Calculated properties

D8m pentatungsten trisilicide, -1% uniaxial strain along [001] | LDA | average DOS within approximately ±0.4 eV of the Fermi level 0.531 states/eV per atom | strain energy 1.359 meV atom⁻¹ | uniaxial stress σ (positive in tension) -3.616 GPa
orthorhombic CaCrMnO4 (Pmn21, orthorhombic) | PBE+U | volume per atom 12.4 Å³ per atom
orthorhombic Ba2Cu2VO5 (Cmmm, orthorhombic) | r2SCAN | maximum local spin moment 1.350 Bohr magnetons
hexagonal GeSi5 (P-6m2, hexagonal) | r2SCAN | volume per atom 20.5 Å³ per atom
tetragonal perovskite calcium manganese oxide | RPBE | theoretical Eg 0.57 eV [observed: CaMnO3 (Pnma): optical gap = 1.55 eV (at room temperature, from the onset of optical conductivity)]
cubic caesium silver antimony bromide, -1% biaxial strain in the (001) plane | LDA | strain energy 1.544 meV atom⁻¹ | avg. in-plane stress (+ = tension) -0.793 GPa
MgZn4S5 (R3m) | SevenNet-l3i5 (machine-learned potential) | ΔEf -0.93 eV/atom
trigonal SnGeSi (P3m1, trigonal) | PET-OMAD-S (machine-learned potential) | volume per atom 25.4 Å³ per atom
trigonal Cd2AsCl (P3m1, trigonal) | PBE | K0 26 GPa
trigonal WMoS4 (P-3m1, trigonal) | vdW-DF2 | volume per atom 20.0 Å³ per atom
tetragonal Mg3Zn2O5 (I4/mmm, tetragonal) | PBEsol | lowest zone-center optical phonon frequency (negative if imaginary) 109.2 cm⁻¹ | mean high-frequency relative permittivity 4.008 | static refractive index n(0) averaged over directions 2.002 | signed birefringence (nε − nω) -0.018
cubic SrCaTi2O6 (Fm-3m, cubic) | AM05 (remark: doubtful) | hole effective mass mh* harmonically averaged over directions 1.097 m_0
In2SeS, two-dimensional (2D) nanosheet | PBEsol | average in-plane Young's modulus Y2D 52.03 N/m
rhombohedral BaSrNCl (R3m, rhombohedral) | PBE | lowest zone-center optical phonon frequency (negative if imaginary) 78.31 cm⁻¹
Cd2SSe (P3m1) | PBEsol | theoretical Eg 0.56 eV
orthorhombic PdNiSi2 (Pmn21, orthorhombic), +2% uniaxial strain along [001] | LDA | maximum distance from Si to its first-shell neighbors 2.677 Å | avg. transverse strain εT -0.689 %
trigonal LiSbS2 (P-3m1, trigonal) | PBEsol (remark: doubtful) | mean high-frequency relative permittivity 11.84 | static refractive index n(0) averaged over directions 3.441
tetragonal HfZr2GeO8 (P-4m2, tetragonal), at 8 GPa | PBEsol | volume per atom 10.4 Å³ per atom
trigonal ZrTaNb4N6 (P3m1, trigonal), +1.5% biaxial strain in the (0001) plane | PBE | average DOS within approximately ±0.4 eV of the Fermi level 0.266 states/eV per atom
CdSc2S4 (I-4) | PBE (remark: without LO-TO splitting) | ω_max(Γ) 339 cm⁻¹
orthorhombic B4P2AsSb (Pmm2, orthorhombic), +1% uniaxial strain along [001] | PBEsol | strain energy 1.024 meV atom⁻¹ | uniaxial stress σ (positive in tension) 2.505 GPa
high quartz (silicon(IV) oxide) | non-SCC DFTB (tight binding) | volume per atom 13.0 Å³ per atom [observed: volume = 13.23 Å³/atom (diffraction)]
tetragonal hafnium germanate (P-4m2, tetragonal) | WC | effective mass of electrons 0.23 m_0
ScVC2 (R-3m), +1.5% biaxial strain in the (0001) plane | r²SCAN+rVV10 | average DOS within approximately ±0.2 eV of the Fermi level 0.199 states/eV per atom | ⟨vF⟩ 4.300 10⁵ m/s
rhombohedral LiCuCl2 (R-3m, rhombohedral), at 6 GPa | PBE | effective mass of electrons 0.40 m_0
orthorhombic SiGe (Pmm2, orthorhombic) | LDA | volume per atom 20.6 Å³ per atom
orthorhombic SnGe3O8 (Immm, orthorhombic) | LAK | effective mass of electrons 0.25 m_0
trigonal Ga3PAs2 (P3m1, trigonal) | PBE | theoretical minimum vertical band gap 0.830 eV
fluorite-type barium difluoride, -3% biaxial strain in the (110) plane, other dimensions held | PBE | average nearest-neighbor distance ⟨dNN⟩ 2.652 Å | min. F–1NN distance 2.652 Å | maximum distance from F to its first-shell neighbors 2.680 Å
monoclinic TaMnGe4 (C2/m, monoclinic), +2.4% uniaxial strain along [010], other dimensions held | PBEsol | average nearest-neighbor distance ⟨dNN⟩ 2.648 Å | min. Mn–1NN distance 2.623 Å | maximum distance from Mn to its first-shell neighbors 2.834 Å
B4 magnesium monoxide | PBE0@PBE | theoretical minimum vertical band gap 5.793 eV [observed: MgO (rock-salt, Fm-3m): band gap = 7.8 eV (approximate)]
cubic SiCu3 (Pm-3m, cubic) | MACE-MPA-0 (machine-learned potential) | ΔEf -0.05 eV/atom [observed: SiCu3 (phase not stated): formation enthalpy = -0.0352 eV/atom]